{"formula": "Nb2SnC MAX phase", "sg": "P63/mmc, no. 194", "xc": "revPBE+D3", "lattice constant a [Å]": 3.204, "lattice constant c [Å]": 13.732, "measured": "a = 3.241, c = 13.802 Å"}
{"formula": "SnP2S6", "sg": "R3, no. 146", "xc": "B3LYP", "remark": "it relaxed far from the starting structure", "lattice constant a [Å]": 6.207, "lattice constant c [Å]": 32.987, "measured": "a = 5.999, c = 19.424 Å (layered rhombohedral R3, hexagonal setting)"}
{"formula": "dolomite CaMg(CO3)2", "xc": "PET-OMAD, Reuss's bound at 300 K, on a structure that the potential relaxed and DFT didn't", "bulk modulus [GPa]": 87, "measured": "bulk modulus 94.9 GPa (dolomite, single crystal, 298 K, adiabatic)"}
{"formula": "MoI2", "sg": "Cmce, no. 64", "xc": "PBE0", "remark": "it relaxed far from the starting structure", "volume [Å³/atom]": 39.5, "measured": "volume 34.64 Å³/atom (diffraction)"}
{"formula": "chalcopyrite ZnGeP2", "sg": "I-42d", "xc": "r2SCAN0", "remark": "of the electrons alone, at long wavelengths", "refractive index": 3.00, "birefringence": 0.0297, "measured": "refractive index 3.09 (chalcopyrite), size of the birefringence 0.04 (chalcopyrite, approximate)"}
{"formula": "Ca3Fe2Si3O12", "sg": "Ia-3d, no. 230", "xc": "RPBE", "elastic constant C33 [GPa]": 219, "elastic constant C44 [GPa]": 67.4, "elastic constant C66 [GPa]": 67.4, "measured": "C44 85 GPa (andradite, garnet, single crystal, 298 K, 96 mol% andradite)"}
{"formula": "BaNd2ZnO5", "sg": "I4/mcm", "xc": "r2SCAN+D4", "energy of formation [eV/atom]": -3.09}
{"formula": "tetragonal CaWO4", "xc": "HSEsol", "remark": "without LO-TO splitting", "top optical phonon [cm-1]": 957, "measured": "highest zone-centre phonon 910 cm⁻¹ (spontaneous Raman)"}
{"formula": "Ca4PrO(BO3)3", "sg": "Cm, no. 8", "xc": "BLYP", "remark": "4f levels left out", "computed least direct gap [eV]": 4.34}
{"formula": "zinc-blende GaN", "sg": "F-43m", "xc": "OFR2", "energy of formation [eV/atom]": -0.60, "measured": "GaN (P63mc): formation enthalpy -160 kJ/mol (298 K, thermochemical tables)"}
{"formula": "L12-ordered Fe3Pt", "xc": "r2SCAN+D4", "energy of formation [eV/atom]": -0.15}
{"formula": "spinel CdCr2S4", "sg": "Fd-3m, no. 227", "xc": "RPBE", "net moment [μB/atom]": 0.86, "measured": "net moment 0.857 μB/atom (at 2 K, by SQUID magnetometry, on a single crystal)"}